Simulation summary

## tetragonal GaAgS2
GGA-PBEsol results
density: 4.796 g/cm³
mean distance to the nearest neighbour: 2.340 Å
lattice constant a: 5.650 Å
lattice constant c: 10.49 Å
mean distance from the S site to its 4 nearest neighbours: 2.394 Å
measured: density = 4.58 g/cm³, a = 5.757 Å

## PtIr [Cmmm]
r²SCAN results
density: 21.27 g/cm³
mean distance to the nearest neighbour: 2.672 Å
lattice constant a: 2.672 Å
lattice constant b: 4.765 Å
lattice constant c: 4.751 Å
mean distance from the Pt site to its 10 nearest neighbours: 2.717 Å

## spinel MgY2Se4
GGA-PBEsol results
density: 4.479 g/cm³
mean distance to the nearest neighbour: 2.659 Å
lattice constant a: 11.54 Å
mean distance from the Mg site to its 4 nearest neighbours: 2.590 Å
measured: a = 11.571 Å (powder XRD)

## PdFe [Pm-3m]
GGA-PBE results
remark: not the ground state
density: 9.511 g/cm³
mean distance to the nearest neighbour: 2.640 Å
lattice constant a: 3.049 Å
shortest distance from Pd to another atom: 2.640 Å

## V2HgS4 [Fd-3m]
GGA-PBEsol results
density: 5.354 g/cm³
mean distance to the nearest neighbour: 2.421 Å
lattice constant a: 10.22 Å
mean distance from the V site to its 6 nearest neighbours: 2.410 Å

## MgY4ScRh2 [R-3m]
GGA-PBE results
density: 5.599 g/cm³
mean distance to the nearest neighbour: 3.050 Å
lattice constant a: 5.030 Å
lattice constant c: 25.61 Å
mean distance from the Rh site to its 14 nearest neighbours: 3.335 Å

## rutile MoO2
GGA-PBEsol results
density: 6.307 g/cm³
mean distance to the nearest neighbour: 1.992 Å
lattice constant a: 4.618 Å
lattice constant c: 3.159 Å
mean distance from the Mo site to its 6 nearest neighbours: 2.017 Å
measured: a = 4.847, c = 2.814 Å (diffraction); MoO2 (distorted rutile, P21/c): density = 6.47 g/cm³

## rock salt VO, under biaxial strain of -3% in the (110) plane
GGA-PBEsol results
density: 6.156 g/cm³
mean distance to the nearest neighbour: 2.032 Å
shortest distance from V to its first shell of neighbours: 2.032 Å
longest distance from V to its first shell of neighbours: 2.115 Å
strain normal to the (110) plane: 4.320 %
measured: unstrained VO (NaCl structure, Fm-3m): density = 5.6 g/cm³ (about 15% Schottky vacancies, pyknometry)